Computed values

* Mn3RhN (space group Pm-3m), at 3 GPa: DFT-PBE volume 11 A^3/atom
* double perovskite Ba2NiMoO6 (space group No. 225), at 4.5 GPa: PET-OMat-S (machine-learned potential) volume 13 A^3/atom [observed: Ba2NiMoO6 (Fm-3m) at ambient pressure: volume 13.03 Å³/atom (diffraction)]
* alpha-Si3N4 (space group No. 159), -0.5% biaxial strain in the (0001) plane: GFN1-xTB (tight binding) calculated band gap 4.9 eV [observed: unstrained Si3N4 (P31c): optical gap 5.6 eV (powder, diffuse reflectance edge)]
* B2 W0.5Mo0.5, +0.75% biaxial strain in the (001) plane: PBE+rVV10L volume 16 A^3/atom
* α′-CoFe, -3% uniaxial strain along [110], other dimensions held: MEAM (force field) strain energy per atom 13.61 meV per atom, applied uniaxial stress (σ > 0 for tension) -12.89 GPa
* Sc2YN3 (space group P-3m1): DFT-PBEsol bulk modulus K 195 GPa
* HfCoPt6 (space group No. 123): DFT-PBE calculated band gap 0.0 eV
* ordered Zr0.5Ti0.5Si2 (space group No. 12): DFT-r2SCAN E_f -0.6 eV per atom